Calculated properties

Formula & Space group & Case & Method & Remark & Result & experiment \\
\hline
CoHf3B7 & Cmcm, #63 & - & r2SCAN & - & ΔHf -0.83 eV per atom & - \\
Cu3Mn & I4/mmm, #139 & - & r2SCAN & - & ΔHf -0.03 eV per atom & - \\
Tl2Au2ThTe4 & C2/m & - & r2SCAN+rVV10 & - & calculated direct band gap 0.71 eV; calculated band gap including spin-orbit coupling 0.57 eV & - \\
Tl4FrBr5 & Immm, #71 & - & r2SCAN+rVV10 shifted to the HSE06 gap & - & index of refraction along a at a wavelength of 589 nm 2.17; refractive index along the b axis at 589 nm 2.14; n (E ∥ c, λ = 589 nm) 2.16 & - \\
AcInO3 & Pnma & - & r2SCAN & - & electric field gradient Vzz at In 1.28 ×10²¹ V/m²; η of the EFG at In 0.77; absolute value of the nuclear quadrupole coupling constant of indium 23.9 MHz; highest In NQR frequency 3.78 MHz; electric field gradient Vzz at Ac -26.7 ×10²¹ V/m²; η of the EFG at Ac 0.11 & - \\
CuTi5Sb3 & P63/mcm, #193 & - & r2SCAN & - & elastic constant C11 240 GPa; elastic constant C12 88.7 GPa; elastic constant C13 60.0 GPa; elastic constant C33 261 GPa; elastic constant C44 66.1 GPa & - \\
U2NaK3S6 & C2/m, #12 & - & r2SCAN+rVV10 & - & DOS-weighted average of E − EF over occupied S 3p states -3.07 eV & - \\
SrCaC2O6 & Pmc21, #26 & - & r2SCAN & - & first-order pressure coefficient of the electronic gap 44.2 meV/GPa; calculated change in band gap per unit volumetric strain -3.38 eV; incompressibility K 76.5 GPa & - \\
ZnTi4C2Sb & P-6m2, #187 & 121Sb Mössbauer resonance & r2SCAN & - & Sb IS vs. InSb -0.22 mm/s; quadrupole coupling eQV_zz at the Sb site 12.51 mm/s; electric field gradient Vzz at Sb -28.5 ×10²¹ V/m²; η of the EFG at Sb 0.00 & - \\
K5SiP3 & Pnma, #62 & - & r2SCAN+rVV10 & - & calculated bandgap 0.82 eV & - \\
chalcopyrite copper aluminum diselenide & - & - & r2SCAN & - & electron density-of-states effective mass 0.16 m_e; conduction-band effective DOS at room temperature 1.6e+18 per cm³; energy separation to the next conduction band 0.53 eV; hole effective mass 0.98 m_e; hole density-of-states effective mass 1.0 m_e; effective density of states in the valence band at room temperature 2.6e+19 per cm³ & - \\
C5H6N2O2S & P-1, #2 & - & r2SCAN+rVV10 shifted to the HSE06 gap & - & refractive index at 589 nm in a direction 41° from the a axis 1.57; n at 589 nm along the indicatrix axis 34° from the crystallographic c axis 1.87; refractive index at 589 nm in a direction 44° from the b axis 1.92 & - \\
Al4NiCo3 & P4/mmm, #123 & - & r2SCAN & metallic, and in good metals electrons carry most of the heat & Pugh ratio (K/G) 1.52; speed of sound (longitudinal) 7.35 km s⁻¹; transverse elastic wave velocity vt 4.35 km s⁻¹; average acoustic velocity 4.82 km s⁻¹; TD 636 K; κ_min 1.8 W/m·K & - \\
Bi2Sr4S & Cmce, #64 & - & r2SCAN+rVV10 & - & elastic constant C11 54.6 GPa; elastic constant C12 12.4 GPa; elastic constant C13 26.0 GPa; elastic constant C22 60.2 GPa; elastic constant C23 29.8 GPa; elastic constant C33 53.4 GPa & - \\
CdTl6F8 & R-3, #148 & - & r2SCAN & - & conduction-band effective mass parallel to the ab plane 0.93 m_e; c-axis electron effective mass 1.7 m_e & - \\
SnHfO4 & Cmmm, #65 & - & r2SCAN & - & electric field gradient Vzz at Hf 12.8 ×10²¹ V/m²; η of the EFG at Hf 0.95; absolute value of the nuclear quadrupole coupling constant of hafnium 1042 MHz; highest Hf NQR frequency 202 MHz; electric field gradient Vzz at Sn 5.65 ×10²¹ V/m²; η of the EFG at Sn 0.86 & - \\
Ba3Sb2O6 & C2/m, #12 & - & r2SCAN & - & oxygen 2p occupation number per atom 5.1; centroid of the occupied O 2p PDOS (E_VBM = 0) -3.75 eV & - \\
CrBiNa2F8 & Cmmm, #65 & - & r2SCAN+U & - & fluorine 2p occupation number per atom 5.7; centroid of the occupied F 2p PDOS (E_VBM = 0) -3.47 eV & - \\
Pd8ScSb2 & C2/m, #12 & - & r2SCAN & - & lightness in the CIE L*a*b* color space 78; a* coordinate in CIELAB color space 1; b* (CIELAB color) 1; C* value in CIELAB color space 1 & - \\
Co9Nb2La & R-3m, #166 & - & r2SCAN & - & cobalt 3d occupation number per atom 7.7; DOS-weighted average of E − EF over occupied Co 3d states -2.70 eV & - \\
Pt2ScLa & Amm2, #38 & - & r2SCAN & - & worst-axis ρ0λ 30.3 ×10⁻¹⁶ Ω m² & - \\
NaLiNpBr6 & P-31c & - & r2SCAN+rVV10 & - & magnetic moment per atom 0.00 μB/atom & - \\
C6H10Cl2N4 & P21/c, #14 & - & HSE06 & - & calculated direct band gap 1.77 eV; calculated band gap including spin-orbit coupling 1.77 eV & - \\
SnCrAgS3 & Cmcm, #63 & - & r2SCAN & - & incompressibility 57 GPa & - \\
CaMn2P4O14 & P1, #1 & - & r2SCAN+U shifted to the HSE06 gap & - & refractive index at 589 nm in a direction 43° from the a axis 1.58; n at 589 nm along the indicatrix axis 55° from the crystallographic c axis 1.67; refractive index at 589 nm in a direction 24° from the b axis 1.73 & - \\
wolframite-type iron vanadate & - & - & r2SCAN+U & - & first-order pressure coefficient of the electronic gap -3.9 meV/GPa; calculated change in band gap per unit volumetric strain 0.78 eV; d ln μ/d ln V of the magnetic moment μ 0.11; incompressibility K 201 GPa & bulk modulus = 174 GPa (high-pressure powder XRD) \\
ZnAu6 & R-3m, #166 & - & r2SCAN & - & average Bader volume per Au atom 18.1 Å^3; average Bader volume per Zn atom 11.6 Å^3 & - \\
Sn2Ba6NF & Fm-3m, #225 & - & r2SCAN+rVV10 & - & real part of the dielectric function at 633 nm 7.5; imaginary dielectric function ε2(633 nm) 12 & - \\
HfLi4S4 & C2/m, #12 & - & r2SCAN & - & ΔHf -1.62 eV per atom & - \\
Pt3Si & I4/mcm, #140 & - & r2SCAN & - & absorptive part ε2 of the interband dielectric function averaged from 800 to 2500 nm 38 & - \\
CuIr2MgSc4 & R-3m, #166 & - & r2SCAN & - & bare Drude plasma energy 3.63 eV; smallest eigenvalue of the unscreened plasma frequency tensor 3.39 eV; lowest-energy plasmon 13.50 eV; αs (opaque sample) 49 %; daylight transmission at 10 nm thickness 38 %; spectral width of the hyperbolic regime 0.00 eV & - \\
KMnCmWO6 & P21, #4 & - & r2SCAN+U shifted to the HSE06 gap & - & n (E ∥ c, λ = 589 nm) 2.19; index of refraction along a at a wavelength of 589 nm 2.27; refractive index along the b axis at 589 nm 2.29 & - \\